Computed values

Mn3GaC (Pm-3m) was studied in DFT-r2SCAN, where its volume equals 13 Å³/atom. In the lab, it shows a volume of 11.83 Å³/atom (diffraction).
Within HSE06+D3, ThNI (R-3m, rhombohedral) is found to have a volume of 25 Å³/atom.
Within optB86b-vdW, TaIrTe4 (Pmn21) is found to have a volume of 26 Å³/atom.
Within r2SCAN+rVV10, Li3SbSe4 (P-43m) is found to have a volume of 30 Å³/atom.
LuSb2O4Cl (P4/mmm, tetragonal) was studied in DFT-r2SCAN, where its volume equals 15 Å³/atom.
WAl2O6 (P-31m, trigonal) was studied in r2SCAN+rVV10, where its volume equals 9 Å³/atom.
SnLa2I2 (R-3m, rhombohedral) was studied in vdW-DF3-opt2, where its volume equals 39 Å³/atom.
KLaF4 (I41/amd) was studied in DFT-r2SCAN, where its volume equals 17 Å³/atom.
HfThAsTe2 (Cmcm, orthorhombic) was studied in DFT-r2SCAN, where its volume equals 28 Å³/atom.
WSiO5 (Cc, monoclinic) was studied in r2SCAN+rVV10, where its volume equals 12 Å³/atom.
Within r2SCAN+rVV10, Tl3LiCl6 (Fm-3m, cubic) is found to have a volume of 26 Å³/atom.
Within HSE06+D3, Hg3Tl2Cl12 (P2/m, monoclinic) is found to have a volume of 28 Å³/atom.